Computed values

Q: What does rVV10 give for Ge2Ga2O5 in P-3m1?
A: The lowest optical phonon at the zone centre (negative if imaginary) is -158.8 cm⁻¹.

Task: estimate the GGA-PBE result for La2NiZnS6 in #148 (+3% biaxial strain in the (0001) plane, other dimensions held).
Answer: mean distance to the nearest neighbour 2.500 Å, shortest distance from Ni to its first shell of neighbours 2.366 Å and longest distance from Ni to its first shell of neighbours 2.366 Å

Q: What does GGA-PBEsol give for SbTlSe2 in #166?
A: The density is 7.301 g/cm³, the mean distance to the nearest neighbour is 2.956 Å, the lattice constant a is 4.151 Å, the lattice constant c is 22.14 Å and the mean distance from the Sb site to its 6 nearest neighbours is 2.882 Å.

Task: estimate the GGA-PBEsol result for Sn2GeSi in #156 (+2% uniaxial strain along [0001]).
Answer: density of states within about 0.2 eV of the Fermi level 0.264 states/eV per atom

Q: What does r²SCAN give for D022 NbAl3?
A: The density of states within about 0.2 eV of the Fermi level is 0.114 states/eV per atom.

Q: What does MACE-MPA-0 (machine-learned potential) give for cubic perovskite NaSbO3 (remark: without LO-TO splitting)?
A: The top optical phonon is 716 cm-1.

Task: estimate the AM05 result for Ta2Mo2GeSi7 in #44.
Answer: volume 14 Å³/atom

Task: estimate the HSE06@PBE result for La8N4S3Se3 in #6.
Answer: calculated smallest direct gap 2.428 eV

In the lab, InP (P63mc) shows a band gap of 1.42 eV (nanostructure, 300 K, photoluminescence).
Q: What does GW (G0W0 from LDA) give for wurtzite InP in P63mc?
A: The calculated band gap is 1.2 eV.

Task: estimate the WC result for HfTi3Si8 in #38 (+6.75% shear strain between [100] and [010]).
Answer: density of states within about 0.4 eV of the Fermi level 0.297 states/eV per atom

Task: estimate the GFN1-xTB (tight binding) result for InAlP2 in P-4m2 (+1% biaxial strain in the (001) plane, other dimensions held).
Answer: energy relative to the unstrained cell 2.250 meV/atom and mean in-plane stress, positive in tension 1.480 GPa

Q: What does PET-OMat-S (machine-learned potential) give for ZrV3Si4 in #6?
A: The volume is 14 Å³/atom.

Task: estimate the PBE+D3(BJ) result for alpha-PbO in P4/nmm.
Answer: lowest optical phonon at the zone centre (negative if imaginary) 81.40 cm⁻¹

Task: estimate the GGA-PBEsol result for Au5CuSn6 in P-3m1 (-1.6% biaxial strain in the (0001) plane) (remark: doubtful).
Answer: energy relative to the unstrained cell 5.936 meV/atom

Task: estimate the LDA result for AlPb2NbO6 in #25 (on the lattice of ScPb2NbO6).
Answer: calculated band gap 2.1 eV

Task: estimate the GGA-PBEsol result for Ga7AlP3As5 in Pm (-2% biaxial strain in the (001) plane).
Answer: lattice constant a 6.695 Å, lattice constant b 3.867 Å, lattice constant c 13.20 Å, density 4.846 g/cm³, mean distance to the nearest neighbour 2.366 Å and shortest distance from Al to its first shell of neighbours 2.361 Å

Q: What does GGA-PBEsol give for GeSi3O8 in C2/m (+1% biaxial strain in the (100) plane)?
A: The volume is 8 Å³/atom.

Q: What does PBEsol+U give for Sr2Mn2O5 in #55 (remark: not the ground state)?
A: The net moment is 0.9 μB/atom.

Task: estimate the GGA-PBEsol result for Cs2Pb2Cl3Br3 in P-4m2 (at 4 GPa).
Answer: hole mass (harmonic mean over directions) 0.134 m_e

Task: estimate the SevenNet-0 (machine-learned potential) result for LiScF4 in #166.
Answer: elastic constant C44 34.74 GPa, Poisson's ratio (Hill average) 0.312, longitudinal speed of sound in a polycrystal 5.474 km/s, transverse speed of sound in a polycrystal 2.860 km/s and elastic Debye temperature 422.6 K

Q: What does r²SCAN give for Ba3ZrTi2O9 in #35?
A: The calculated smallest direct gap is 2.835 eV.

Q: What does PET-OMat-S (machine-learned potential) give for Pb4SSe3 in P4/mmm (-1.5% uniaxial strain along [001])?
A: The volume is 29 Å³/atom.

Q: What does optB88-vdW give for Ta2VC3 in #164 (-2.4% uniaxial strain along [0001])?
A: The density of states within about 0.2 eV of the Fermi level is 0.419 states/eV per atom.

Task: estimate the MACE-MPA-0 (machine-learned potential) result for YAgO2 in #187 (started as P-6m2).
Answer: energy of formation -2.1 eV/atom